First-principles data

At the r2SCAN meta-GGA level, a (10-10)-oriented wurtzite AlP surface (space group #186) (13.4 Å film) shows a calculated energy gap of 2.08 eV. As measured, bulk AlP (F-43m) has a band gap of 2.52 eV (0 K, indirect).
At the GGA-PBEsol level, Ga2AlBAs4 (space group P3m1) shows a unit-cell parameter a of 3.836 Å and a c-axis lattice parameter of 12.80 Å.
At the HSE06 hybrid DFT level, a (001)-oriented rock-salt ScN surface (space group #225) (9.0 Å film) shows an electron affinity (EA) of 3.01 eV.
At the r2SCAN meta-GGA level, a two-dimensional crystal of WPBr (remark: doubtful) shows an electron affinity (EA) of 2.80 eV.
According to r2SCAN meta-GGA, ordered Sn0.25Si1.25Ge0.5C (space group #156) has a density of states within about 0.4 eV of the Fermi energy of 0.149 states/eV per atom.
At the GGA-PBE level, a neutral phosphorus vacancy (VP) in MnP-type WP (space group #62) (32-atom cell, P-rich) shows an E_form of 3.03 eV.
At the GGA-PBEsol level, RhCo (space group P63/mmc) shows a unit-cell parameter a of 2.610 Å, a c-axis lattice parameter of 8.313 Å, a density ρ of 10.96 g/cm³, an average distance from each atom to its closest neighbor of 2.567 Å and a shortest interatomic distance d_min of 2.567 Å.
At the DFT-LDA level, a neutral sulfur-on-tellurium antisite defect (STe) in WTaS3Te (space group #156) (24-atom cell) (remark: doubtful) shows a density of states within about 0.4 eV of the Fermi energy of 0.377 states/eV per atom.
At the LAK level, a nitrogen-for-carbon substitution (NC) (site 1 of 4) in HfSi5C4Ge2 (space group #25) (25% N) shows a density of states within about 0.4 eV of the Fermi energy of 0.231 states/eV per atom.
According to GGA-PBE, a (100)-oriented CoFeCeP2 surface (space group #119) (3.7 Å film) (remark: doubtful) has an average distance from each atom to its closest neighbor of 2.247 Å, a film thickness measured between the outermost atomic centers of 4.558 Å and a shortest interatomic distance d_min of 2.126 Å.
At the r2SCAN+rVV10 level, P substituting for Se (next to 3 Zr) in ZrMoSe4 (space group P-6m2) (1 in 16) shows a density of states within about 0.4 eV of the Fermi energy of 0.184 states/eV per atom.
According to GGA-PBEsol, a bismuth-for-tellurium substitution (BiTe) in ordered W0.5Mo0.5SeTe (space group #187) (1 in 8) (remark: doubtful: it includes the strain energy of another functional's geometry) has a substitution energy of 1.24 eV.
At the optB86b-vdW level, Nb substituting for Zr in ZrO2 (space group Ccce) (under +1.5% of biaxial strain in the (110) plane, 1 in 8) shows a net spin magnetization integrated over the cell of 1 μB and a largest atomic spin magnetic moment of 0.801 μB.
At the DFT-LDA level, MnRhAs (space group P-62m) shows a density of states within about 0.4 eV of the Fermi energy of 0.584 states/eV per atom, a spin polarization near the Fermi level of -52.48 % and a largest atomic spin magnetic moment of 3.132 μB. Experimentally, MnRhAs (P-62m) has an ordered moment of 3.55 μB (hexagonal Fe2P-type, for Mn, 6 K, neutron diffraction).
At the HSE06 hybrid DFT level, a two-dimensional crystal of GeBi2Te4 (space group #160) (1 layer) shows a calculated Eg (direct) of 0.879 eV. Experiment gives bulk GeBi2Te4 (R-3m) an optical gap of 0.23 eV (298 K).
According to r2SCAN meta-GGA, a (11-20)-oriented NiFeMn surface (space group #156) (6.1 Å film) (remark: doubtful) has an E_vac − EF of 4.47 eV.
At the r2SCAN meta-GGA level, a neutral Hg vacancy in PbHgS2 (space group R3m) (28-atom cell, from the pure elements) shows an E_form of 2.21 eV.
At the GGA-PBE level, a (010)-oriented NbTaVC3 surface (space group #44) (6.6 Å film) shows an average distance from each atom to its closest neighbor of 2.111 Å, a film thickness measured between the outermost atomic centers of 4.541 Å and a shortest interatomic distance d_min of 1.985 Å.
At the r2SCAN meta-GGA level, a neutral O vacancy in MgCo2O4 (space group Fd-3m) (28-atom cell, from the pure elements) shows an E_form of 4.49 eV.
According to PET-MAD-S 1.6 (machine-learned potential), ordered Cs2HgTe1.5S0.5 (space group #6) has a Hill shear modulus of 4.17 GPa, an isotropic Young's modulus in the Voigt–Reuss–Hill (VRH) scheme of 11.17 GPa, a highest zone-center phonon frequency of the computed cell of 338.7 cm^-1, a formation energy referenced to the Pbam phases of Cs2HgS2 and Cs2HgTe2 of 9.229 meV per atom, a ν (Hill average) of 0.340 and a longitudinal sound speed in the polycrystalline material of 1.879 km/s.
At the GGA-PBEsol level, Pb3Sn3S5Se (space group Cm) shows a unit-cell parameter a of 13.78 Å, a cell length b of 4.142 Å and a c-axis lattice parameter of 11.76 Å.
According to optB88-vdW, a (100)-oriented Al2NiCo surface (space group #4) (4.6 Å film) (remark: doubtful: it includes the strain energy of another functional's geometry) has a surface energy γ of 2.05 J/m^2.
According to GGA-PBE, Li3Sb (space group #225) has a ΔHf of -0.64 eV atom⁻¹.
According to GGA-PBEsol, a neutral gallium-on-phosphorus antisite defect (GaP) in GaP (space group #166) (28-atom cell, Ga-rich) has an E_form of 1.25 eV.
At the r2SCAN meta-GGA level, a sheet of BN (space group P-6m2) (1 layer) shows a valence band maximum below the vacuum level of 6.06 eV.
At the MACE-MPA-0 (machine-learned potential) level, a (010)-oriented NbTa2N3 surface (space group #38) (7.3 Å film) shows a surface energy γ of 2.58 J/m^2.
According to DFT-LDA, WZrSi (space group #189) (remark: doubtful: it includes the strain energy of another functional's geometry) has a ΔHf of -0.56 eV atom⁻¹.
At the GGA-PBEsol level, ordered Sn0.5Si0.5O2 (space group #4) shows a Hill shear modulus of 25.28 GPa, an isotropic Young's modulus in the Voigt–Reuss–Hill (VRH) scheme of 56.93 GPa, a highest zone-center phonon frequency of the computed cell of 1059 cm^-1, a ν (Hill average) of 0.126, a longitudinal sound speed in the polycrystalline material of 3.857 km/s and a S-wave velocity of the polycrystalline material of 2.523 km/s.
According to GGA-PBE, As substituting for Ge (next to 4 Si) in SiGe (space group P-3m1) (1 in 16) (remark: doubtful) has a net spin magnetization integrated over the cell of 0.000 μB and a largest atomic spin magnetic moment of 0.000 μB.
According to PET-OMat-S (machine-learned potential), C11b MoGe2 has a ΔHf of -0.13 eV atom⁻¹.
At the GGA-PBE level, AgNa3C2O6 (space group #187) shows a cell volume per atom of 13.0 Å³ per atom.
At the GGA-PBEsol level, the (11-20) surface of wurtzite CdSe (space group P63mc) (4.3 Å film) shows a valence band maximum below the vacuum level of 5.91 eV. Experimentally, CdSe (wurtzite, P63mc) has an ionisation energy of 6.5 eV.